First-principles data

Crystal & Space group & System & Method & Remark & Computed energy band gap [eV] & expt. \\
\hline
Si7C & P-43m & -1.5% biaxial strain in the (001) plane & MS2 & - & 0.00 & - \\
orthorhombic ordered Ga$_{0.5}$Al$_{0.5}$As & #26 & - & AM05 & - & 1.16 & - \\
zinc aluminum telluride (ZnAl$_2$Te$_4$) & - & 2D sheet & HSEsol & - & 0.00 & - \\
monoclinic ordered Ge$_{1.5}$Si$_{1.5}$N$_4$ & #6 & -0.5% uniaxial strain along [100] & HSE06@PBE & - & 4.61 & - \\
cotunnite hafnium(IV) oxide & - & +2% biaxial strain in the (010) plane, other dimensions held & SCAN & - & 3.68 & unstrained HfO2 (monoclinic, P21/c): band gap = 5.7 eV \\
orthorhombic tritantalum pentanitride (Ta$_3$N$_5$) & #44 & +3% biaxial strain in the (001) plane, other dimensions held & r2SCAN meta-GGA & - & 1.65 & - \\
hexagonal ThAu$_2$ & #191 & - & DFT (PBEsol) & - & 0.00 & - \\
orthorhombic ordered Mg$_{0.25}$Zn$_{0.75}$O & #38 & +2.25% uniaxial strain along [001], other dimensions held & HSE06@PBE & - & 2.91 & Mg0.25Zn0.75O (alloy, wurtzite, P63mc): band gap = 3.8 eV (film, 300 K, optical absorption) \\
ZrWO5 & I4mm & at 10 GPa & DFT (PBE) & - & 1.73 & - \\
tetragonal ordered W$_{0.5}$Mo$_{0.5}$O$_3$ & #99 & - & HSE06@PBE & - & 1.83 & - \\
tetragonal Pb$_2$SnTiO$_6$ & #123 & - & HSE06 hybrid DFT & - & 3.04 & - \\
monoclinic aluminum orthoniobate & #12 & - & DFT (PBEsol) & - & 3.51 & - \\
Al2PAs & P-4m2 & -1.2% biaxial strain in the (001) plane & DFT-LDA & - & 1.05 & - \\
orthorhombic HfSnSi$_2$O$_8$ & #71 & - & HSE06@PBE & - & 4.13 & - \\
cubic red copper oxide (Cu$_2$O) & #224 & +1% biaxial strain in the (111) plane & PBE0 & - & 2.71 & unstrained Cu2O (Pn-3m): band gap = 2.02 eV \\
tetragonal SrPbBr$_4$ & #129 & at 8 GPa & HSE06 hybrid DFT & - & 2.78 & - \\
orthorhombic Ni$_3$Pt & #44 & - & DFT (PBEsol) & - & 0.00 & - \\
monoclinic NiAl$_5$ & #12 & +4.5% biaxial strain in the (001) plane & DFT (PBEsol) & - & 0.00 & - \\
orthorhombic KCNS & - & - & DFT (PBEsol) & - & 3.92 & - \\
rhombohedral ordered ZnS$_{0.2}$Te$_{0.8}$ & #160 & - & HSE06 hybrid DFT & - & 1.46 & - \\
monoclinic ordered InP$_{0.6}$As$_{0.4}$ & #8 & -1% uniaxial strain along [001] & DFT (PBEsol) & doubtful: the gap is so narrow that the bands may be crossed or inverted & 0.09 & InP0.6As0.4 (alloy, F-43m): band gap = 0.93 eV (film, 4 K, photoluminescence) \\
trigonal Cd$_4$Zn$_2$SSe$_5$ & #156 & -1.5% biaxial strain in the (0001) plane, other dimensions held & HSE06@PBE & - & 1.53 & - \\
orthorhombic bismuth antimonate (BiSbO$_4$) & #65 & at 12 GPa & DFT (PBE) & - & 0.88 & - \\
L11 NiCu & R-3m & - & PW91 & - & 0.00 & - \\